Calculated properties

We ran MACE-MPA-0+D3(BJ) (machine-learned potential) on monoclinic NbTaY6O14 (#5) and found that its E_form is -3.58 eV per atom. When a (001)-oriented monoclinic MoNb10 surface (#12) (18.5 Å film) is calculated with DFT-r2SCAN, the surface energy per unit area is 2.53 J/m2. When a neutral missing Cl atom in cubic RhKCs2Cl6 (#225) (40-atom cell) is calculated with DFT-r2SCAN, the max. displacement of host atoms is 0.225 Å. We ran DFT-r2SCAN on hexagonal Al3Cu2IrY3 (#189) and found that its theoretical density is 6.374 g/cm3, its average nearest-neighbor distance is 2.745 Å, its length of lattice vector a is 6.979 Å, its cell parameter along the c axis is 4.119 Å and its avg. distance from Cu to its 9 NNs is 2.877 Å. We ran r2SCAN+D3(BJ) on Al substituting for B in GaBNP (Pmc21) (1 in 8) and found that its substitution energy is -0.96 eV. When the (110) surface of Y2CoZn (P4/mmm) (7.2 Å film) is calculated with DFT-HSE06, the calculated energy band gap is 0.00 eV. We ran DFT-PBEsol on substitutional Cu on the Pd site in tetragonal PdNb2 (#129) (1 in 8) and found that its electronic DOS in a window of about ±0.4 eV centered on the Fermi energy is 0.831 states/eV per atom. When a slab cut parallel to the (001) plane of AlGaSc (about 8 Å thick (on the ordered crystal's own axes), with Ge for the outermost Ga) is calculated with DFT-PBEsol (remark: doubtful), the electronic DOS in a window of about ±0.2 eV centered on the Fermi energy is 0.674 states/eV per atom. When a (001)-oriented monoclinic In5Cu2Sr surface (#12) (8.1 Å film) is calculated with DFT (LDA), the calculated energy band gap is 0.00 eV. Experimentally, Ag2F5 (P-1) has a volume of 13.96 Å³/atom (diffraction). We ran SevenNet-0 (machine-learned potential) on monoclinic Ag2F5 (#15) and found that its mean atomic volume is 15.9 Å³ per atom. When the (100) surface of U2SbN2 (I4/mmm) (5.7 Å film) is calculated with PBEsol+D3(BJ)-ATM, the electronic DOS in a window of about ±0.2 eV centered on the Fermi energy is 2.079 states/eV per atom, the degree of spin polarisation around E_F is 84.76 % and the highest spin magnetic moment among all atomic sites is 1.369 μB. We ran DFT-HSE06 on hexagonal Ga3Sc10Sb3 (#189) and found that its electronic DOS in a window of about ±0.4 eV centered on the Fermi energy is 0.488 states/eV per atom. We ran DFT-HSE06 on a neutral missing As atom (site 1 of 4) in trigonal In3PAs2 (#156) (48-atom cell, from the pure elements) (remark: doubtful: it includes the strain energy of another functional's geometry) and found that its energy of formation is 2.84 eV. We ran DFT-r2SCAN on the (10-10) surface of CaCuAs (P-62m) (5.8 Å film) (remark: doubtful) and found that its work function is 2.67 eV. When orthorhombic CuAu2Pd5 (#55) is calculated with DFT-HSE06, the electronic DOS in a window of about ±0.4 eV centered on the Fermi energy is 0.553 states/eV per atom. Experiment gives undoped In2Ge2O7 (C2/m) a band gap of 4.43 eV. When substitutional C on the O site (site 2 of 3) in monoclinic In2Ge2O7 (14.3% C) is calculated with BEEF-vdW, the calculated widest DOS gap near the Fermi level E_F is 1.102 eV and the calculated gap between the highest occupied and lowest unoccupied levels is 1.102 eV. We ran DFT-HSE06 on Tl3OAt (P63/mmc) and found that its calculated widest DOS gap near the Fermi level E_F is 1.737 eV and its calculated gap between the highest occupied and lowest unoccupied levels is 1.737 eV. We ran OFR2 on substitutional Zr on the Co site in Heusler Co2MnSi (#225) (1 in 16) and found that its electronic DOS in a window of about ±0.4 eV centered on the Fermi energy is 0.379 states/eV per atom, its degree of spin polarisation around E_F is 32.85 %, its M_tot per cell is 40.63 μB and its highest spin magnetic moment among all atomic sites is 3.149 μB. We ran DFT-r2SCAN on a neutral missing Si atom (next to 3 Ge and 1 Si) in tetragonal ordered Ge0.375Si0.625 (#121) (64-atom cell) (remark: doubtful: the moment doesn't fit the electron count, so bands are partly filled on this k-mesh) and found that its M_tot per cell is 0.751 μB and its highest spin magnetic moment among all atomic sites is 0.155 μB. When the (001) surface of Pt8Ge (I4/mmm) (4.0 Å film) is calculated with DFT-HSE06 (remark: doubtful: it includes the strain energy of another functional's geometry), the surface energy per unit area is 1.87 J/m2. We ran r2SCANh on Cu2HgSiSe2Te2 (Aem2) and found that its median ħω of optical transitions is 4.237 eV. When ZrI2Cl (Amm2) is calculated with HSE06+D3, the length of lattice vector a is 6.445 Å, the b is 12.57 Å, the cell parameter along the c axis is 7.533 Å, the theoretical density is 4.140 g/cm3, the average nearest-neighbor distance is 2.718 Å and the avg. distance from Cl to its 2 NNs is 2.524 Å. We ran DFT-r2SCAN on hexagonal Mo4NbTaP6 (#187) and found that its length of lattice vector a is 3.260 Å and its cell parameter along the c axis is 19.40 Å. When a (110)-oriented tetragonal Au4PdCa5 surface (#123) (7.5 Å film) is calculated with DFT-HSE06, the electronic DOS in a window of about ±0.2 eV centered on the Fermi energy is 0.471 states/eV per atom. When BaSiTe3 (P-1) is calculated with DFT-PBEsol, the softest optical mode frequency at q = 0 (negative if unstable) is 28.74 cm-1. We ran optB88-vdW on tetragonal PdPtSi (#129) and found that its electronic DOS in a window of about ±0.4 eV centered on the Fermi energy is 0.221 states/eV per atom. When monoclinic NiNb2 (#12) is calculated with DFT-PBEsol, the mean atomic volume is 15.1 Å³ per atom. We ran vdW-DF3-opt2 on a slab cut parallel to the (010) plane of Mg2BN2Br (about 10 Å thick) and found that its E_vac − E_CBM is 3.25 eV. We ran DFT-HSE06 on tetragonal Zn3AuPd2 (#123) and found that its K_0 is 136 GPa. We ran rVV10 on Zr substituting for Sc in ScBr2I (C2/m) (1 in 8) and found that its M_tot per cell is 1 μB and its highest spin magnetic moment among all atomic sites is 0.453 μB. When half-Heusler PtTbSb is calculated with DFT-PBEsol, the net magnetic moment μ is 1.99 μ_B/atom. When Sb substituting for Pd (site 2 of 2) in Pd2Al (Pnma) (1 in 16) is calculated with DFT-PBEsol, the electronic DOS in a window of about ±0.4 eV centered on the Fermi energy is 0.275 states/eV per atom.